Calculated properties

Within PBE, Ba2PaHfO6 in Fm-3m, cubic is found to have a volume of 16 Å³ per atom.

Within PBE, TbAuSi in P6_3/mmc, hexagonal (remark: 4f moments left out) is found to have a total magnetic moment per atom of 0.0 Bohr magnetons per atom.

Within HSE06, B2 CsF is found to have an E_form of -2.6 eV/atom. In the lab, CsF (Fm-3m) shows a formation enthalpy of -131.7 kcal/mol (from solid metal and gaseous halogen).

Na2LiSiH7 in C2/m, monoclinic was studied in r2SCAN, where its total magnetic moment per atom equals 0.0 Bohr magnetons per atom.

alpha-LiGaO2 in R-3m was studied in r2SCAN, where its electronic dielectric permittivity εel (r2SCAN meta-GGA) equals 3.46. When LiGaO2 (Pna21) is measured, the electronic permittivity is 2.9 (along b, spectroscopic ellipsometry).

Within DD-r2SCANH with spin-orbit coupling, RbNaCu6S4 in P-1 is found to have a theoretical electronic band gap of 1.6 eV.

Within r2SCAN+U+rVV10, NaHgMnF6 in P2_1, monoclinic is found to have a theoretical minimum direct energy gap of 2.19 eV.

Within r2SCAN, MgTi3C in Pm-3m, cubic is found to have a theoretical electronic band gap of 0.0 eV.